Calculated properties

LaGdPt2Bi2 (space group P-4m2) / PW91+U / total magnetic moment per atom: 1.2 Bohr magnetons per atom
CsCl-type CsI (space group Pm-3m, #221), (110) surface plane, d$_{slab}$ = 9.9 Å / r2SCAN (remark: doubtful: it includes the strain energy of another functional's geometry) / surface energy per unit area: 0.1 J/m2
Ge$_2$SiN$_4$ (space group P2$_1$/m, #11), neutral point defect V$_\text{N}$ (site 3 of 4), pure-element reservoirs, 28-atom supercell / r2SCAN / formation energy E$_f$: 3.1 eV
CsLiS (space group P63/mmc), (11-20) surface, 6.4 Å film / r2SCAN / ⟨d$_{NN}$⟩: 2.639 Å / separation of the film's two opposite outermost atomic planes: 5.022 Å / separation of the closest pair of atoms: 2.216 Å
cubic perovskite RbMgF$_3$ (space group Pm-3m, #221), neutral point defect V$_\text{Rb}$, pure-element reservoirs, 40-atom supercell / PBEsol (remark: doubtful) / formation energy E$_f$: 6.6 eV
ZrNb$_3$C$_4$ (space group R-3m, #166), neutral point defect V$_\text{Nb}$ (site 2 of 2), pure-element reservoirs, 32-atom supercell / r2SCAN / formation energy E$_f$: 5.0 eV
GaAlO$_3$ (space group R-3, #148), (10-11) surface plane, d$_{slab}$ = 4.1 Å / LDA / calculated minimum direct energy gap: 2.528 eV; vs observed: GaAlO3 (alloy, R-3c): band gap = 6.45 eV (film, XPS energy-loss onset)
Rb$_2$ZrF$_6$ (space group P-3m1, #164) / PBEsol / calculated E$_g$: 7.0 eV
MgSiN2 (space group P3m1), Sb substituting for Si, 1 in 9 / PBEsol (remark: doubtful: the moment doesn't fit the electron count, so bands are partly filled on this k-mesh) / net spin magnetization integrated over the cell: 0.778 Bohr magnetons / highest spin moment of any atom: 0.138 Bohr magnetons
SnGeBi$_4$Te$_8$ (space group C2/m, #12), isolated sheet, 2-layer slab / rev-vdW-DF2 / VBM depth below vacuum: 5.1 eV
RbAlO$_2$ (space group Pna2$_1$, #33), (100) surface plane, d$_{slab}$ = 8.5 Å / LDA / VBM depth below vacuum: 3.5 eV
GaAlAsSb (space group P3m1), (11-20) surface, 4.2 Å film / HSE06 / electron affinity (EA): 3.6 eV
Cs2ScInF6 (space group Fm-3m), (110) surface, 10.0 Å film / PBE / surface energy per unit area: 0.2 J/m2
L12 Cu$_3$Au (space group Pm-3m, #221), (111) surface plane, d$_{slab}$ = 4.3 Å / r2SCAN / surface energy per unit area: 1.3 J/m2
RhAl$_3$ (space group Pm-3m, #221), (111) surface plane, d$_{slab}$ = 17.7 Å / PBEsol / ⟨d$_{NN}$⟩: 2.635 Å / separation of the film's two opposite outermost atomic planes: 15.82 Å / separation of the closest pair of atoms: 2.570 Å
SiO$_2$ (space group Pna2$_1$, #33), (010) surface plane, d$_{slab}$ = 7.1 Å / PBEsol / calculated minimum direct energy gap: 3.611 eV; vs observed: bulk SiO2 (P42/mnm): optical gap = 8.75 eV (single crystal, 290 K, optical absorption threshold)
La$_2$ScAlO$_6$ (space group I4/m, #87) / SevenNet-0 (machine-learned potential) / atomic volume: 12 Å^3/atom
NiCu (space group P-6m2, #187), (11-20) surface plane, d$_{slab}$ = 6.2 Å / PBEsol / surface energy per unit area: 2.4 J/m2
In2AlNSb2 (space group I-4m2), (100) surface, 4.1 Å film / PBEsol / surface energy per unit area: 0.4 J/m2
B1 CdSe, (001) surface plane, d$_{slab}$ = 11.3 Å / AM05 (remark: doubtful: it includes the strain energy of another functional's geometry) / surface energy per unit area: 0.3 J/m2
hexagonal diamond Si (space group P63/mmc), neutral H interstitial, 36-atom cell, from the pure elements / PBEsol / formation energy E$_f$: 1.4 eV
zinc-blende AlAs (space group F-43m, #216) / LAK / maximum zone-centre phonon frequency ω$_{max}$ of the modelled cell: 392.8 cm-1
Sc3In2GaN6 (space group R3) / r²SCAN+D3(BJ) / total (electronic + ionic) dielectric constant: 13
Cr$_6$CdGe (space group Pm-3, #200), neutral point defect V$_\text{Ge}$, 32-atom simulation cell / PBEsol / average displacement of first-nearest-neighbor atoms away from the defect site: -0.101 Å / largest displacement magnitude among host-lattice atoms: 0.102 Å
Cr$_3$Se$_4$ (space group C2/m, #12), (001) surface plane, d$_{slab}$ = 16.8 Å / PBEsol / ⟨d$_{NN}$⟩: 2.455 Å / separation of the film's two opposite outermost atomic planes: 16.04 Å / separation of the closest pair of atoms: 2.343 Å
Sc$_4$In$_3$N$_7$ (space group Cm, #8), neutral point defect Sc$_\text{In}$ (site 3 of 3), 42-atom simulation cell / PBE / calculated max. energy gap near E$_F$: 0.862 eV / calculated HOMO-LUMO gap: 0.862 eV
ZrGeTe$_4$ (space group Cmc2$_1$, #36), isolated sheet, 2-layer slab / PET-OMat-S+D3(BJ) (machine-learned potential) / energy of cleavage: 0.5 J/m2
Sn$_2$Ge$_5$Si (space group P3m1, #156) / rSCAN (remark: doubtful: it includes the strain energy of another functional's geometry) / E$_{form}$: 0.1 eV atom⁻¹
Cr2F3Cl3 (space group R3), sheet, 1 layer / LDA+U / highest spin moment of any atom: 2.878 Bohr magnetons
L10 PtPd, point defect Pb$_\text{Pt}$, 25% Pb doping, -0.5% biaxial strain in the (001) plane / PBEsol (remark: doubtful) / DOS within ~0.4 eV of E$_F$: 0.953 states/eV per atom
Ga2AlAs3 (space group Cm), neutral As vacancy (next to 1 Al and 3 Ga), 30-atom cell / LDA (remark: doubtful: the moment doesn't fit the electron count, so bands are partly filled on this k-mesh) / net spin magnetization integrated over the cell: 0.554 Bohr magnetons / highest spin moment of any atom: 0.157 Bohr magnetons
Mo$_2$Si$_3$C$_5$ (space group Imm2, #44) / vdW-DF-cx / calculated E$_g$: 0.0 eV